compound; symmetry; case; experimental value; method; remark; result
BaCaMo4O8; Amm2; +1.2% uniaxial strain along [001]; -; DFT (r2SCAN); -; N(E) within ~0.4 eV of E_F 0.303 states/eV per atom
La3P2Se; Immm; -; -; MACE-MPA-0 (machine-learned potential); -; frequency of the lowest Γ-point optical mode (negative values denote imaginary frequencies) 84.60 cm-1
rhombohedral SrTaN₂; R-3m; keeping the CaTaN₂ lattice; -; DFT (r2SCAN); -; frequency of the lowest Γ-point optical mode (negative values denote imaginary frequencies) 140.8 cm-1
orthorhombic Hg₃ZnS₂Te₂; Pmm2; (001) in-plane biaxial strain of -2.4%; -; DFT (r2SCAN); -; "strain energy 5.120 meV/atom; average in-plane normal stress (+ tensile, − compressive) -1.211 GPa"
scheelite-type strontium tungstate; -; -; -; AM05; -; mean atomic volume 14.7 A^3/atom
rhombohedral BaGeF₆ (barium hexafluorogermanate); R-3m; keeping the BaSiF₆ lattice; -; HSE06+BSE; -; "binding energy of the lowest Q = 0 exciton 2.217 eV; spectral position of the lowest-energy bright exciton 7.361 eV; refractive index n at 589 nm with electron-hole interaction 1.581"
Ni2Pt2Al; C2/m; -; -; PET-OMat-S (machine-learned potential); -; mean atomic volume 13.3 A^3/atom
monoclinic MgZnSeTe; Cc; -; -; hybrid DFT (HSE06); -; "theoretical minimum direct energy gap 2.687 eV; orientationally averaged effective hole mass (harmonic average) 0.440 m₀"
monoclinic CsRbHOF; Cm; -; -; DFT (PBEsol); -; static relative permittivity 11.6
NbW3Mo6; Amm2; -; -; optB86b-vdW; -; theoretical energy gap 0.00 eV
tetragonal Ta₂VC₂Si; I4mm; -; -; HISS; -; theoretical energy gap 0.00 eV
cubic La₃Ge; Pm-3m; -; -; DFT (LDA); -; "N(E) within ~0.2 eV of E_F 1.199 states/eV per atom; isotropic shear modulus μ (Hill approximation) 29.09 GPa; E_Hill 74.40 GPa; C11 83.13 GPa; C12 42.63 GPa; C44 37.08 GPa"
orthorhombic RbHg₂InSe₄; I222; -; -; DFT (r2SCAN); doubtful; orientationally averaged effective hole mass (harmonic average) 1.544 m₀
tetragonal SrMg₄; I4/m; -; SrMg4 (P63/mmc): volume 30.15 Å³/atom (diffraction); HSE12; -; mean atomic volume 28.3 A^3/atom
SiH3Br; Cmc21; at 4 GPa; -; r²SCAN+D3(BJ); without LO-TO splitting; ω_max(Γ) 2371 cm-1
monoclinic Ca₂Ge₂PAs₃; C2; -; -; hybrid DFT (HSE06); -; formation energy from the elements -0.57 eV per atom
tetragonal Mo₂RuNi; P4/mmm; -; -; DFT (r2SCAN); without LO-TO splitting; ω_max(Γ) 240 cm-1
cubic CaPb₃; Pm-3m; -; volume 29.25 Å³/atom (diffraction); PET-OMAD-S (machine-learned potential); -; mean atomic volume 28.7 A^3/atom
rhombohedral TiNiSi₄; R-3m; -; -; PET-OMAD-S (machine-learned potential); -; "isotropic shear modulus μ (Hill approximation) 69.21 GPa; E_Hill 177.8 GPa; C11 208.3 GPa; C12 109.7 GPa; C13 85.44 GPa; C33 260.0 GPa"
rhombohedral RbK₂LaI₆; R3; -; -; DFT (r2SCAN); -; mean atomic volume 51.6 A^3/atom
hexagonal Sc₃Y₂GaN₆; P-6m2; -; -; DFT (PBEsol); doubtful; "mean clamped-ion dielectric constant 7.628; isotropically averaged refractive index n(λ → ∞) 2.762"
rhombohedral CsKBrI; R3m; -; -; DFT (PBEsol); -; "C13 10.03 GPa; C33 17.53 GPa; C44 9.73 GPa; Poisson's ratio (Voigt–Reuss–Hill average) 0.293; longitudinal wave velocity of the polycrystalline aggregate 2.372 km/s; aggregate shear-wave velocity V_S 1.283 km/s"
trigonal Hf₂TiTe₆; P-3m1; -; -; rVV10; -; frequency of the lowest Γ-point optical mode (negative values denote imaginary frequencies) 18.87 cm-1
Ti2Mo; Fmmm; -; -; SOGGA; -; theoretical energy gap 0.00 eV
tetragonal CuH₂N; P-42₁m; -; -; r²SCAN+D3(BJ); -; "ρ 4.439 g/cm³; average nearest-neighbor distance 1.317 angstrom; a-axis length 3.497 angstrom; average Cu-site bond length (8 nearest neighbors) 2.290 angstrom"
monoclinic Co₂NiSi₃P₆; C2; at a pressure of 4 GPa; -; DFT (r2SCAN); -; mean atomic volume 16.0 A^3/atom
monoclinic AgZn₄; C2/m; -; -; DFT (PBEsol); without LO-TO splitting; ω_max(Γ) 184 cm-1
rhombohedral K₄LiI₅; R-3m; -; -; DFT (PBEsol); -; bulk modulus B 14 GPa
orthorhombic Cs₂H₂FI₃; Fmm2; -; -; DFT (r2SCAN); -; frequency of the lowest Γ-point optical mode (negative values denote imaginary frequencies) -41.48 cm-1
cubic InNbCu₄; F-43m; -; -; PET-OMat-S (machine-learned potential); without LO-TO splitting; ω_max(Γ) 314 cm-1
tetragonal PtCo₂Si₂; P4/mbm; -; -; HSEsol+SOC; -; theoretical energy gap 0.00 eV
monoclinic Be₂Sn₂P₃Sb; C2; keeping the Be₂Sn₂P₃As lattice; -; TASK; -; theoretical minimum direct energy gap 0.822 eV